DFT results

Crystal & Symmetry & Case & measured & Method & Result \\
\hline
Ag$_3$P$_{11}$ & Cm & at a pressure of 1.5 GPa & - & r2SCAN & calculated smallest valence-to-conduction band gap at the same k-point 1.401 eV \\
Li$_3$VO$_4$ & P2/c & under uniaxial strain of -2% in the [010] direction & unstrained Li3VO4 (Pmn21): optical gap 3.87 eV (single crystal, UV-visible transmission edge) & PBEsol & calculated smallest valence-to-conduction band gap at the same k-point 2.308 eV \\
Sr$_2$Ta$_2$O$_7$ & Cmc2$_1$ & under biaxial strain of +2% in the (001) plane & unstrained Sr2Ta2O7 (Cmcm): band gap 4.6 eV (powder) & M06-SX & calculated smallest valence-to-conduction band gap at the same k-point 4.877 eV \\
HfSi3O8 & C2/m & - & - & HSE06@PBE & calculated smallest valence-to-conduction band gap at the same k-point 5.521 eV \\
RbKCu$_4$Cl$_4$I$_2$ & Pm & under biaxial strain of +1.5% in the (100) plane & - & r2SCAN0 & calculated smallest valence-to-conduction band gap at the same k-point 4.399 eV \\
KO & Cmce & +1.5% uniaxial strain along [100] & - & HSE06 & calculated smallest valence-to-conduction band gap at the same k-point 4.092 eV; hole conductivity effective mass (directional harmonic mean) 4.035 mₑ; elastic strain energy 0.641 meV per atom; axial stress under uniaxial loading (tensile positive) 0.834 GPa \\
Sc2H2FBr3 & P3m1 & +2.25% shear strain between [11-20] and [0001] & - & evGW@r2SCAN & calculated smallest valence-to-conduction band gap at the same k-point 5.940 eV \\
cubic SrTiO$_3$ & Pm$\bar{3}$m & under biaxial strain of -1.2% in the (111) plane & unstrained SrTiO3 (Pm-3m): smallest direct gap 3.74 eV (photoelectrolysis quantum efficiency) & GW (G0W0@r2SCAN) & calculated smallest valence-to-conduction band gap at the same k-point 3.807 eV \\